{"compound": "ordered Hf0.5Zr0.5Se2", "system": "nanosheet", "method": "DFT (PBE)", "IP [eV]": 5.48}
{"compound": "Ni2GeSi", "space_group": "P21/m", "method": "PET-OMat-S (machine-learned potential)", "V/N [Å^3/atom]": 12.9}
{"compound": "thallium cadmium tin telluride (Tl2CdSnTe4)", "space_group": "No. 121", "system": "(100) face, thickness t = 13.0 Å", "method": "DFT (PBE)", "calculated lowest direct bandgap [eV]": 0.926}
{"compound": "NbWS3Se", "space_group": "No. 8", "system": "nanosheet, layer count 2", "method": "DFT (LDA)", "DOS near EF (about ±0.2 eV) [states/eV per atom]": 0.509}
{"compound": "intermetallic IrAl3", "space_group": "No. 221", "system": "(111) face, thickness t = 13.3 Å", "method": "DFT (PBE)", "remark": "doubtful: the k-mesh, or the interpolation on it, may be too coarse", "DOS near EF (about ±0.2 eV) [states/eV per atom]": 0.295}
{"compound": "Ge5Sn", "space_group": "P3m1", "system": "neutral Ge vacancy (site 4 of 5), 24-atom cell, Sn-rich", "method": "DFT (PBEsol)", "defect formation energy [eV]": 2.23}
{"compound": "pilsenite (Bi4Te3)", "space_group": "R-3m", "system": "P substituting for Te (6-fold site), 8.33% P", "method": "PBE+D3(BJ)", "lattice constant a [Å]": 4.396, "mean dopant-site bond length (CN = 6) [Å]": 3.016, "atomic volume change ΔΩ/Ω0 [%]": -2.470}
{"compound": "Ca6PBiCl6", "space_group": "No. 123", "method": "HSE06@PBE", "calculated largest spacing between adjacent energy levels near the Fermi level [eV]": 2.746, "calculated HOMO-LUMO energy gap ΔEHL [eV]": 2.746}
{"compound": "HfSSe", "space_group": "P3m1", "system": "sheet, 5 layers", "method": "HSE06@PBE", "remark": "doubtful", "IP [eV]": 6.02}
{"compound": "ilmenite-type LiAsO3", "space_group": "R-3", "system": "Cl substituting for O, 1 in 24", "method": "HSE06@PBE", "remark": "doubtful: the cells may differ in a second way, such as a distortion that only some of them made, so their differences needn't come from the stated change", "calculated largest spacing between adjacent energy levels near the Fermi level [eV]": 2.895, "calculated HOMO-LUMO energy gap ΔEHL [eV]": 1.277}
{"compound": "ordered Ta0.5Nb0.5C", "space_group": "No. 187", "method": "DFT (PBEsol)", "θD^el [K]": 503.3}
{"compound": "SnSSe", "space_group": "No. 74", "system": "(110) face, thickness t = 5.3 Å", "method": "HSE06@PBE", "calculated band-gap energy [eV]": 1.86, "experiment": "SnSSe (alloy, P-3m1): band gap = 1.59 eV (nanostructure, diffuse reflectance)"}
{"compound": "B20 nickel monosilicide", "system": "(001) face, thickness t = 6.7 Å", "method": "DFT (PBEsol)", "surface energy per unit area [J m-2]": 1.12}
{"compound": "NbWSi4", "space_group": "C2/m", "system": "(100) surface, 4.0 Å film", "method": "DFT (PBEsol)", "avg. NN distance rNN [Å]": 2.512, "slab thickness between the outermost nuclei [Å]": 2.470, "minimum nearest-neighbour distance [Å]": 2.470}
{"compound": "ordered Sc0.25In0.25Al0.5N", "space_group": "No. 156", "system": "(11-20) face, thickness t = 5.0 Å", "method": "DFT (PBE)", "IP [eV]": 4.70}
{"compound": "K4HgP2", "space_group": "R-3m", "system": "Rb substituting for K (10-fold site), 1 in 16", "method": "DFT (LDA)", "substitution energy E_sub [eV]": 0.09}
{"compound": "TiHfZrNbO8", "space_group": "No. 47", "method": "rSCAN", "highest spin magnetic moment among all atomic sites [μB]": 0.424}
{"compound": "Ge7Si3", "space_group": "Cm", "system": "Ga substituting for Si (site 2 of 3), 1 in 9", "method": "GFN1-xTB (tight binding)", "calculated largest spacing between adjacent energy levels near the Fermi level [eV]": 0.203, "calculated HOMO-LUMO energy gap ΔEHL [eV]": 0.000}
{"compound": "Li2Sr2CTe", "space_group": "No. 31", "system": "(100) face, thickness t = 4.1 Å", "method": "PBE+D3(BJ)", "calculated band-gap energy [eV]": 0.41}
{"compound": "L10 MnGa", "space_group": "No. 123", "system": "(101) face, thickness t = 13.1 Å", "method": "DFT (PBEsol)", "DOS near EF (about ±0.2 eV) [states/eV per atom]": 0.589, "spin polarization P close to the Fermi level [%]": -29.65, "highest spin magnetic moment among all atomic sites [μB]": 3.144}
{"compound": "TlIn3N4", "space_group": "P3m1", "system": "Cd substituting for In (site 2 of 3), 1 in 12", "method": "DFT (PBEsol)", "substitution energy E_sub [eV]": 2.12}
{"compound": "intermetallic RuCoNiAl", "space_group": "No. 216", "system": "(110) face, thickness t = 8.1 Å", "method": "DFT (PBEsol)", "surface energy per unit area [J m-2]": 2.30}
{"compound": "lanthanum copper indium oxide (LaCu2InO4)", "space_group": "No. 12", "method": "DFT (r2SCAN)", "calculated band-gap energy [eV]": 1.48}
{"compound": "Ti2CO2", "space_group": "No. 119", "system": "nanosheet, layer count 3", "method": "optB88-vdW", "harmonic average of the effective mass of holes over crystal directions [m0]": 2.938}
{"compound": "orthorhombic germanium(II) sulfide", "space_group": "No. 62", "system": "nanosheet, layer number N = 1", "method": "rev-vdW-DF2", "remark": "doubtful", "unit-cell edge length b [Å]": 4.320}
{"compound": "indium gallium antimonide (In2GaSb3)", "space_group": "No. 156", "system": "(11-20) face, thickness t = 4.5 Å", "method": "DFT (r2SCAN)", "E_vac − E_CBM [eV]": 3.73}
{"compound": "ordered Hf0.5Zr0.5Si", "space_group": "No. 11", "system": "(010) face, thickness t = 5.7 Å", "method": "DFT (PBE)", "avg. NN distance rNN [Å]": 2.549, "slab thickness between the outermost nuclei [Å]": 3.996, "minimum nearest-neighbour distance [Å]": 2.422}
{"compound": "NiHI", "space_group": "No. 194", "system": "(11-20) face, thickness t = 11.1 Å", "method": "vdW-DF", "DOS near EF (about ±0.2 eV) [states/eV per atom]": 0.729}
{"compound": "BiAsSe2Te", "space_group": "No. 160", "system": "nanosheet, layer count 2", "method": "r²SCAN+D3(BJ)", "remark": "doubtful", "IP [eV]": 5.65}
{"compound": "CuI", "space_group": "P3m1", "system": "sheet, 1 layer", "method": "PBEsol+D3(BJ)", "me* [m0]": 0.36}
{"compound": "In2CO", "space_group": "R3m", "system": "(11-20) surface, 9.2 Å film", "method": "DFT (r2SCAN)", "remark": "doubtful: it includes the strain energy of another functional's geometry", "surface energy per unit area [J m-2]": 1.02}
{"compound": "Janus PtSSe", "space_group": "P3m1", "method": "DFT (r2SCAN)", "remark": "doubtful: it includes the strain energy of another functional's geometry", "formation energy per atom [eV atom⁻¹]": -0.41}